Calculated properties

formula & symmetry & system & method & remark & result & experimental value \\
\hline
Al2H3P3O9 & P63/m & N substituting for O (2-fold site), 1 in 18 & PBE & - & lattice constant a 8.068 Å; lattice constant c 7.199 Å; mean distance from the doped site to its nearest neighbour 1.611 Å; change in volume per atom 0.386 % & - \\
SiGe & Iba2, no. 45 & - & PBEsol & - & lattice constant a 6.769 Å; lattice constant b 6.770 Å; lattice constant c 6.770 Å; density 4.313 g/cm³; mean distance to the nearest neighbour 2.385 Å; shortest distance between two atoms other than H 2.372 Å & - \\
Ge$_4$SSe$_3$ & - & 2D slab & PBEsol & - & lattice constant a 3.898 Å; lattice constant b 8.056 Å; height between the outermost atoms 2.676 Å & - \\
Ga$_2$NbSbO$_8$ & Cm, no. 8 & Si dopant on a Ga site ($\mathrm{Si_{Ga}}$) (site 2 of 2), 1 in 8 & r²SCAN & - & lattice constant a 12.38 Å; lattice constant b 3.821 Å; lattice constant c 6.586 Å; mean distance from the doped site to its 6 nearest neighbours 1.821 Å; change in volume per atom -0.520 % & - \\
LiH$_2$OCl & Cmcm, no. 63 & - & PBEsol & - & lattice constant a 7.558 Å; lattice constant b 7.552 Å; lattice constant c 7.515 Å; density 1.871 g/cm³; mean distance to the nearest neighbour 1.421 Å; mean distance from Cl to its 2 nearest neighbours 2.107 Å & a = 7.583, b = 7.681, c = 7.623 Å (diffraction, on the paper's own axes); LiH2OCl (tetragonal, P42/nmc): density 1.78 g/cm³ \\
Cu$_2$GaAlO$_4$ & C2/m, no. 12 & under +2.4% of biaxial strain in the (10-10) plane & PBEsol & - & lattice constant a 4.960 Å; lattice constant b 2.979 Å; lattice constant c 11.62 Å & - \\
Bi$_2$Sb$_2$Se$_3$Te$_3$ & Cm, no. 8 & - & PBE+D3(BJ) & - & lattice constant a 20.04 Å; lattice constant b 4.200 Å; lattice constant c 7.245 Å; density 7.014 g/cm³; mean distance to the nearest neighbour 2.902 Å; β of the conventional cell 95.96 ° & - \\
Ag$_2$S & Cmcm, no. 63 & under -2.4% of biaxial strain in the (001) plane & PBEsol & - & lattice constant a 4.540 Å; lattice constant b 6.779 Å; lattice constant c 7.500 Å & - \\
W3MoSi8 & P2/m & - & PBE & - & lattice constant a 4.546 Å; lattice constant b 4.561 Å; lattice constant c 7.891 Å & - \\
Os2Si3 & Pbcn & P substituting for Si (9-fold site), 1 in 24 & PBEsol & - & lattice constant a 11.10 Å; lattice constant b 8.939 Å; lattice constant c 5.624 Å; mean distance from the doped site to its 9 nearest neighbours 2.635 Å; change in volume per atom -0.041 % & - \\
Hg$_2$ZnTe$_3$ & Imm2, no. 44 & - & PBE & - & lattice constant a 4.587 Å; lattice constant b 13.75 Å; lattice constant c 6.502 Å; density 6.878 g/cm³; mean distance to the nearest neighbour 2.747 Å; mean distance from Te to its 4 nearest neighbours 2.813 Å & - \\
PbB$_2$SiO$_6$ & R-3, no. 148 & Sb dopant on a Pb site ($\mathrm{Sb_{Pb}}$), 1 in 4 & PBE & - & lattice constant a 4.716 Å; lattice constant c 16.69 Å; mean distance from the doped site to its 6 nearest neighbours 2.579 Å; change in volume per atom 0.027 % & - \\
WMoSSe$_3$ & P3m1, no. 156 & P dopant on a Se site ($\mathrm{P_{Se}}$) (site 3 of 3), under -2% of biaxial strain in the (0001) plane, 1 in 12 & PBE+D3(BJ) & - & lattice constant a 3.180 Å; lattice constant c 12.45 Å; mean distance from the doped site to its 3 nearest neighbours 2.419 Å; change in volume per atom -1.808 % & - \\
Sn$_3$Ge$_3$Si$_4$ & Cm, no. 8 & - & PBE & - & lattice constant a 7.238 Å; lattice constant b 4.206 Å; lattice constant c 17.21 Å; density 4.393 g/cm³; mean distance to the nearest neighbour 2.509 Å; mean distance from Sn to its 4 nearest neighbours 2.613 Å & - \\
Mg$_3$SSe$_2$ & P3m1, no. 156 & Sb dopant on a S site ($\mathrm{Sb_{S}}$), 1 in 4 & PBE & - & lattice constant a 4.204 Å; lattice constant c 10.39 Å; mean distance from the doped site to its 4 nearest neighbours 2.787 Å; change in volume per atom 3.727 % & - \\
MgHfRe$_2$Fe$_2$ & Pm, no. 6 & - & PBEsol & - & lattice constant a 4.984 Å; lattice constant b 8.213 Å; lattice constant c 4.985 Å & - \\
InGaAl2O6 & R3 & Zn substituting for Ga, 1 in 4 & PBE & - & lattice constant a 5.077 Å; lattice constant c 13.50 Å; mean distance from the doped site to its 6 nearest neighbours 2.115 Å; change in volume per atom 0.328 % & - \\
Sc$_3$InGa$_2$N$_6$ & Cm, no. 8 & Si dopant on an In site ($\mathrm{Si_{In}}$), 1 in 4 & PBEsol & - & lattice constant a 16.05 Å; lattice constant b 3.130 Å; lattice constant c 5.389 Å; mean distance from the doped site to its 6 nearest neighbours 2.006 Å; change in volume per atom -1.638 % & - \\
ZrP2S6 & P42/m & - & PBE & - & lattice constant a 6.912 Å; lattice constant c 9.527 Å; density 2.521 g/cm³; mean distance to the nearest neighbour 2.098 Å; mean distance from P to its 4 nearest neighbours 2.102 Å & a = 6.682, c = 9.489 Å (single crystal) \\
Au3In & I4/mmm & - & PBEsol & - & lattice constant a 4.118 Å; lattice constant c 8.436 Å; density 16.38 g/cm³; mean distance to the nearest neighbour 2.912 Å; shortest distance between two atoms 2.912 Å & - \\
SnGeSi$_4$ & P3m1, no. 156 & - & r²SCAN & - & lattice constant a 4.005 Å; lattice constant c 9.827 Å; density 3.694 g/cm³; mean distance to the nearest neighbour 2.391 Å; shortest distance between two atoms other than H 2.342 Å & - \\
ReMoO$_6$ & P4/nmm, no. 129 & Nb dopant on a Re site ($\mathrm{Nb_{Re}}$), 1 in 4 & PBE & - & lattice constant a 5.285 Å; lattice constant c 8.375 Å; mean distance from the doped site to its 6 nearest neighbours 2.057 Å; change in volume per atom 6.416 % & - \\
Ti$_2$NbAl$_5$ & Pmm2, no. 25 & - & PBEsol & - & lattice constant a 3.880 Å; lattice constant b 3.998 Å; lattice constant c 8.116 Å & - \\
ReAl$_6$ & Cmcm, no. 63 & Sn dopant on an Al site ($\mathrm{Sn_{Al}}$) (site 2 of 3), 1 in 24 & PBE & - & lattice constant a 7.650 Å; lattice constant b 6.680 Å; lattice constant c 9.119 Å; mean distance from the doped site to its 11 nearest neighbours 2.939 Å; change in volume per atom 1.654 % & - \\
ZnSnO3 & C2/m & Ga substituting for Zn, 1 in 6 & PBE & - & lattice constant a 11.46 Å; lattice constant b 3.274 Å; lattice constant c 8.493 Å; mean distance from the doped site to its 4 nearest neighbours 1.904 Å; change in volume per atom 1.627 % & - \\
HfTiN2 & P4/mmm & - & r²SCAN & - & lattice constant a 3.112 Å; lattice constant c 4.394 Å & - \\
HfZrCN & R3m, no. 160 & - & PBE & - & lattice constant a 3.269 Å; lattice constant c 16.04 Å & - \\
CuAu-I InAlAs$_2$ & - & Sn dopant on an In site ($\mathrm{Sn_{In}}$), 25% Sn & PBEsol & - & lattice constant a 4.159 Å; lattice constant c 5.945 Å; mean distance from the doped site to its 4 nearest neighbours 2.677 Å; change in volume per atom 1.256 % & - \\
TiCoNiSi$_6$ & P3m1, no. 156 & Ru dopant on a Co site ($\mathrm{Ru_{Co}}$), 1 in 4 & PBE & - & lattice constant a 3.705 Å; lattice constant c 10.95 Å; mean distance from the doped site to its 8 nearest neighbours 2.408 Å; change in volume per atom 1.563 % & - \\
In3GaSe4 & - & sheet & PBE & - & lattice constant a 4.001 Å; lattice constant b 6.945 Å; mean distance to the nearest neighbour 2.607 Å; height between the outermost atoms 5.358 Å; mean distance from In to its 4 nearest neighbours 2.688 Å & - \\
MnFe$_3$ & P4/mmm, no. 123 & under +1% of biaxial strain in the (001) plane & PBEsol & doubtful & lattice constant a 3.450 Å; lattice constant c 3.377 Å & - \\
ScPb2TaO6 & Pmm2 & - & PBEsol & - & lattice constant a 4.007 Å; lattice constant b 8.103 Å; lattice constant c 4.172 Å & - \\